DFT results

Ba5As2OSe (P4/mmm) / HSE / volume: 34.5 Å³/atom
InSnSb (I4mm) / SCAN+rVV10 / density of states within about 0.2 eV of the Fermi level: 0.508 states/eV per atom / mean Fermi velocity: 10.64 10⁵ m/s
Pb₃Si₃N₈ (P6̄) / PET-OMAD-S (machine-learned potential) / lowest optical phonon at the zone centre (negative if imaginary): -140.5 cm⁻¹
RbKOsO₂F₄ (Cm), at 8 GPa / HSEsol / theoretical band gap: 3.10 eV
CoNiAl2 (P4/mmm) / DFT-LDA / density of states within about 0.2 eV of the Fermi level: 0.546 states/eV per atom / mean Fermi velocity: 3.896 10⁵ m/s
Cd₆S₅Se (R3m), at 1 GPa / BLYP+D3(BJ) / hole mass (harmonic mean over directions): 0.380 m_e
RuNiCu₅Al (Pmm2) / SevenNet-l3i5 (machine-learned potential) (remark: without LO-TO splitting) / highest zone-center phonon frequency: 320 cm-1
Sn₂Te₂Se (Cmc2₁), on the lattice of Ge2Te2Se / GGA-PBEsol / mean distance to the nearest neighbour: 2.795 Å / mean distance from the Sn site to its 6 nearest neighbours: 2.921 Å
Ga₅N₂P₂As (Imm2), +2% uniaxial strain along [010] / r²SCAN / lattice constant a: 3.650 Å / lattice constant b: 3.726 Å / lattice constant c: 24.71 Å / density: 5.075 g/cm³ / mean distance to the nearest neighbour: 2.194 Å / shortest distance from P to its first shell of neighbours: 2.312 Å
TaZr₂TiN₂ (Amm2) / GGA-PBEsol / formation energy: -1.31 eV/atom
SbBi₃ (Im3̄m) / MACE-MPA-0 (machine-learned potential) / bulk modulus: 43 GPa
Sn₆GeSi₅ (P3m1), -0.75% biaxial strain in the (11-20) plane / GGA-PBEsol / volume: 26.8 Å³/atom
La₇YO₁₂ (Pm), +1.6% biaxial strain in the (001) plane / HSE / theoretical smallest direct gap: 4.243 eV / energy relative to the unstrained cell: 4.544 meV/atom / mean in-plane stress, positive in tension: 3.048 GPa
BaPbHgO₂Br₂ (Cm) / GGA-PBEsol / volume: 24.2 Å³/atom
CdMoIr₂ (P4/mmm) / DFT-LDA / density of states within about 0.2 eV of the Fermi level: 0.561 states/eV per atom / mean Fermi velocity: 5.985 10⁵ m/s
Tl₂AsBi (I4̄2d) / r²SCAN / volume: 35.6 Å³/atom
MgHg3Se3Te (Amm2) / r²SCAN / volume: 30.3 Å³/atom
ScSCl (R3m) / TASK / theoretical smallest direct gap: 3.633 eV
KGaTe₂ (Cccm) / PET-MAD-S 1.6 (machine-learned potential) / lowest optical phonon at the zone centre (negative if imaginary): 35.61 cm⁻¹
ScTiRu (Pmmm) / r2SCAN-L / density of states within about 0.4 eV of the Fermi level: 0.923 states/eV per atom
ordered Sn₀.₃₇₅Ge₀.₂₅Si₀.₃₇₅ (P3m1), at 1 GPa / GGA-PBEsol / density of states within about 0.2 eV of the Fermi level: 0.182 states/eV per atom
CdPtF₆ (P3̄1c) / GGA-PBEsol (remark: doubtful) / hole mass (harmonic mean over directions): 6.087 m_e
Hf₂NbSe₃Te₃ (P3m1) / rev-vdW-DF2 / volume: 26.0 Å³/atom
SnPtS₄ (Imma) / SCAN / volume: 22.0 Å³/atom
ordered Hg₀.₇₅Mg₀.₂₅Te (R3m) / r²SCAN (remark: doubtful: so small a gap may close between the k-points) / theoretical band gap: 0.02 eV
GeSi5 (C222) / rSCAN / volume: 20.5 Å³/atom
BaZnO₂ (P3₁21) / GGA-PBEsol / mean electron effective mass: 0.37 m_e
CaO, -3.6% biaxial strain in the (110) plane / HSE / volume: 13.1 Å³/atom; vs observed: unstrained CaO (Fm-3m): volume = 13.94 Å³/atom (298 K, diffraction)
HfWTi₃C₅ (R3m) / r²SCAN / volume: 10.7 Å³/atom
Sr2Au6Sn (C2/m) / DFT-LDA / density of states within about 0.2 eV of the Fermi level: 0.291 states/eV per atom
PtIrNi (P3m1) / r2SCAN+rVV10 / density of states within about 0.2 eV of the Fermi level: 1.275 states/eV per atom / spin polarisation near the Fermi level: -31.58 % / largest spin moment on one atom: 0.981 μB
ZrGaMg₂ (I4/mmm) / PET-OMAD-S (machine-learned potential) / shear modulus (Hill average): 17.53 GPa / Young's modulus (Hill average): 47.86 GPa / elastic constant C11: 89.48 GPa / elastic constant C12: 88.88 GPa / elastic constant C13: 26.62 GPa / elastic constant C33: 86.23 GPa